DFT results

With GGA-PBEsol, we obtain for CsLuS2 in R-3m a ΔE_f of -1.84 eV per atom.
Calculations on MoRuN2 in P3m1 with revPBE (remark: doubtful: it includes the strain energy of another functional's geometry) yield a ΔE_f of 0.09 eV per atom.
With GGA-PBE, we obtain for MoMn3O8 in P2/m a ΔE_f of -1.77 eV per atom.
Calculations on Ba1 Ca1 O6 Zr2 in Pmm2, No. 25 with rSCAN (remark: doubtful: it includes the strain energy of another functional's geometry) yield a ΔE_f of -3.56 eV per atom.
With r2SCAN meta-GGA, we obtain for Ge1 O6 Si2 in C222, No. 21 a ΔE_f of -2.57 eV per atom.
With DFT-LDA, we obtain for Ba1 Ca1 O6 Ru2 in Imm2, No. 44 (remark: doubtful: it includes the strain energy of another functional's geometry) a ΔE_f of -2.29 eV per atom.
With DFT-LDA, we obtain for vacancy-ordered double perovskite cesium hexabromostannate a ΔE_f of -1.73 eV per atom.
With PBE+U, we obtain for Ca3 Ho1 Mn4 O12 in Pm, No. 6 a ΔE_f of -2.66 eV per atom.
With r2SCAN meta-GGA, we obtain for NaSbO₂ (sodium antimonite) in R3̄m, No. 166 (remark: doubtful: it includes the strain energy of another functional's geometry) a ΔE_f of -1.30 eV per atom.
Calculations on Hf1 Si4 Ti1 W2 in Pm, No. 6 with r2SCAN meta-GGA (remark: doubtful: it includes the strain energy of another functional's geometry) yield a ΔE_f of -0.38 eV per atom.
With GGA-PBE, we obtain for Ca1 Mn3 Si7 in R3̄c, No. 167 a ΔE_f of -0.17 eV per atom.
With r2SCAN meta-GGA, we obtain for Nb4NiSi in P4/mcc (remark: doubtful: it includes the strain energy of another functional's geometry) a ΔE_f of -0.38 eV per atom.
As measured, PtAl2 (Fm-3m) has a formation enthalpy of -252 kJ/mol (quoted from the de Boer and Pretorius compilations). With GGA-PBE, we obtain for PtAl₂ (platinum dialuminide) in I4/mcm, No. 140 a ΔE_f of -0.69 eV per atom.
When GeO2 (P42/mnm) is measured, the formation enthalpy is -580.1 kJ/mol (298.15 K). Calculations on rutile germania with WC yield a ΔE_f of -1.62 eV per atom.
With r2SCAN meta-GGA, we obtain for Ag5 Br2 N1 in R3̄m, No. 166 a ΔE_f of 0.22 eV per atom.
Calculations on Mo3 S8 W1 in Pmm2, No. 25 with r2SCAN meta-GGA (remark: doubtful: it includes the strain energy of another functional's geometry) yield a ΔE_f of -0.99 eV per atom.
Calculations on Ca1 Cu7 Hf1 Hg3 in Pm, No. 6 with GGA-PBEsol yield a ΔE_f of -0.03 eV per atom.
With PET-OMAD-S (machine-learned potential), we obtain for As1 Li1 N4 Na1 P1 in I4̄, No. 82 a ΔE_f of -0.45 eV per atom.
Calculations on BaMgF4 in R-3m with SevenNet-0 (machine-learned potential) yield a ΔE_f of -3.45 eV per atom.
With PET-OMat-S (machine-learned potential), we obtain for Co10 Cu1 Ni1 in P3m1, No. 156 a ΔE_f of 0.02 eV per atom.
Calculations on Cr3 Cs1 F10 in Fm3̄m, No. 225 with PBE+U yield a ΔE_f of -2.61 eV per atom.
Calculations on Al3 N7 Sc4 in R3̄m, No. 166 (R3̄m configuration, 43% heteroatomic pairs) with MACE-MPA-0 (machine-learned potential) yield a ΔE_f of -1.60 eV per atom.
Calculations on Ge2COS in Cc with MACE-MPA-0 (machine-learned potential) yield a ΔE_f of -0.21 eV per atom.
With WC, we obtain for HfZr2TiN4 in P2/m (remark: doubtful: it includes the strain energy of another functional's geometry) a ΔE_f of -2.15 eV per atom.
With GGA-PBE, we obtain for C1 N5 Nb3 Ta3 in Cm, No. 8 (remark: doubtful: it includes the strain energy of another functional's geometry) a ΔE_f of -1.03 eV per atom.
Calculations on O6 Ru1 V3 in R3m, No. 160 with GGA-PBE yield a ΔE_f of -1.67 eV per atom.
Calculations on Mo1 Pd3 Si3 W2 in I4mm, No. 107 with optB88-vdW (remark: doubtful: it includes the strain energy of another functional's geometry) yield a ΔE_f of 0.06 eV per atom.
With GGA-PBEsol, we obtain for Au1 La1 O2 in P6₃/mmc, No. 194 a ΔE_f of -2.23 eV per atom.
With MACE-MPA-0 (machine-learned potential), we obtain for C2 Mg1 Nb1 in P4/mmm, No. 123 a ΔE_f of 0.11 eV per atom.
With vdW-DF-C09, we obtain for Mo1 O8 V3 in C2/m, No. 12 (remark: doubtful: it includes the strain energy of another functional's geometry) a ΔE_f of -2.63 eV per atom.
When ZrC (Fm-3m) is measured, the formation enthalpy is -196.6 kJ/mol (B1, 298 K). With rSCAN, we obtain for rock-salt zirconium carbide in Fm3̄m, No. 225 a ΔE_f of -1.07 eV per atom.
Calculations on N3 Nb1 Ta2 in P3̄m1, No. 164 with r2SCAN meta-GGA (remark: doubtful: it includes the strain energy of another functional's geometry) yield a ΔE_f of -1.11 eV per atom.